Calculated properties

monoclinic Cu2AuO4 (C2/m) / r2SCAN (remark: the magnetic order is undecided) / maximum magnetic moment on an individual atom: 0.29 μ_B / μ_0M: 0.00 T / magnitude of the spin polarisation of the Fermi-level density of states: 0.00 % / magnetic energy difference ΔE = E_other − E_FM (lowest-energy other order): -1.3 meV per magnetic atom
orthorhombic tantalum pentoxide (Pmmn) / HSE06 / calculated minimum vertical gap between the valence and conduction bands: 4.58 eV / calculated E_g^SOC: 3.90 eV / crystal density: 7.61 g/cm3 / signed distance to the hull of all other phases (positive above): -114 meV/atom [experimental value: Ta2O5 (Amm2): band gap = 4.0 eV (powder, diffuse reflectance); Ta2O5 (orthorhombic): density = 8.27 g/cm³; Ta2O5 (phase not stated): band gap = 4.2 eV (300 K)]